Simulation summary

RPA@r2SCAN predicts that Sr$_{3}$S$_{2}$Se (space group P$\bar{3}$m1) (remark: doubtful: it includes the strain energy of another functional's geometry) has a ΔH$_{f}$ of -2.49 eV atom⁻¹. revTPSS predicts that PtPdW (space group Cmcm) (+3.6% equibiaxial strain in (100)) has a density of states within about 0.2 eV of the Fermi energy of 0.656 states/eV per atom. r²SCAN predicts that Mg$_{2}$Be$_{2}$Se$_{3}$Te (space group R3m) (remark: doubtful) has a conduction-band effective mass of 0.38 mₑ. DFT-LDA predicts that YAu2Zn3 (space group P6/mmm) has a ΔH$_{f}$ of -0.53 eV atom⁻¹. TPSSh predicts that ZrPbK$_{2}$Te$_{4}$ (space group P2/m) has a calculated E$_{g}$ of 0.77 eV. SevenNet-l3i5 (machine-learned potential) gives Mo$_{3}$NbTi$_{4}$N$_{4}$ (space group I4mm) a Hill shear modulus of 107.7 GPa, a Young's modulus (Voigt–Reuss–Hill average) of 286.3 GPa, a highest Γ-point phonon frequency of the simulation cell of 646.5 cm^-1, a Hill-averaged Poisson ratio of 0.329, a v$_{L}$ (polycrystal) of 7.603 km s⁻¹ and a transverse wave speed c$_{T}$ in a polycrystalline solid of 3.842 km s⁻¹. r²SCAN predicts that L21 GaNi$_{2}$Mn has a ρ of 8.378 g/cm^3, an average nearest-neighbor distance of 2.498 angstrom, a cell length a of 5.768 angstrom and an average nearest-neighbor distance at the 8-coordinate Mn site of 2.498 angstrom. Experiment gives it a density of 8.13 g/cm³ (single crystal) and a = 5.823 Å (cubic austenite). HSE gives MoSiGe (space group P3212) a lowest zone-center optical phonon frequency (negative if imaginary) of 158.0 cm^-1. HSE predicts that InIr$_{3}$ (space group Pm$\bar{3}$m) has a density of states within about 0.2 eV of the Fermi energy of 0.654 states/eV per atom, a Hill shear modulus of 90.05 GPa, a Young's modulus (Voigt–Reuss–Hill average) of 243.9 GPa, a C$_{11}$ of 339.1 GPa, a C$_{12}$ of 249.3 GPa and a C$_{44}$ of 143.1 GPa. GGA-PBEsol predicts that GaCdZnNaO$_{4}$ (space group I$\bar{4}$) has a v$_{L}$ (polycrystal) of 5.025 km s⁻¹, a transverse wave speed c$_{T}$ in a polycrystalline solid of 2.282 km s⁻¹ and a θ$_{D}$ from the mean sound velocity of 322.8 K. r²SCAN gives CuTa (space group Cmcm) a bulk resistivity at room temperature of 39.4 μΩ·cm. DFT-LDA gives Ru$_{2}$Ta (space group Cmmm) a calculated E$_{g}$ of 0.00 eV. HSE predicts that KBiTe2 (space group R3m) has a calculated minimum direct energy gap of 1.887 eV. vdW-DF-cx gives InGaAl4N4P2 (space group Cm) a calculated E$_{g}$ of 0.00 eV. SG4 gives In$_{7}$Pd$_{5}$ (space group I4mm) a density of states within about 0.4 eV of the Fermi energy of 0.362 states/eV per atom. vdW-DF-cx predicts that Au$_{2}$AsPSe$_{8}$ (space group P1) has a volume per atom of 28.5 A^3/atom. PET-OMat-S+D3(BJ) (machine-learned potential) predicts that In2Sb2S3Se3 (space group R3m) (+1% biaxial strain in the (0001) plane) has a lowest zone-center optical phonon frequency (negative if imaginary) of 22.76 cm^-1. GGA-PBEsol gives Sn2Ge3SiN8 (space group R3m) (+1.5% uniaxial strain along [0001]) a strain energy of 2.961 meV per atom and a uniaxial stress (+ tensile, − compressive) of 5.772 GPa. GGA-PBEsol gives indium oxide fluoride (InOF) (space group P2$_{1}$/c) a volume per atom of 12.7 A^3/atom. As measured, InOF (Fddd) has a volume of 12.48 Å³/atom (diffraction). PET-OMAD-S (machine-learned potential) gives InGa2Al3As6 (space group P3m1) a ΔH$_{f}$ of -0.33 eV atom⁻¹. TASK gives Be$_{4}$Se$_{3}$O (space group P$\bar{4}$3m) a calculated minimum direct energy gap of 2.988 eV. rVV10 predicts that Ni4TeS3 (space group Pm) (on the lattice of Be4TeS3) has a calculated E$_{g}$ of 0.00 eV. N12 predicts that AuIrO2 (space group P63/mmc) has a hole conductivity effective mass (directional harmonic mean) of 2.986 mₑ, a Hill shear modulus of 48.39 GPa, a Young's modulus (Voigt–Reuss–Hill average) of 133.6 GPa, a C$_{11}$ of 262.0 GPa and a C$_{12}$ of 123.9 GPa. r²SCAN gives ScInAl2N4 (space group P-4m2) (+0.8% biaxial strain in the (001) plane) a volume per atom of 12.7 A^3/atom.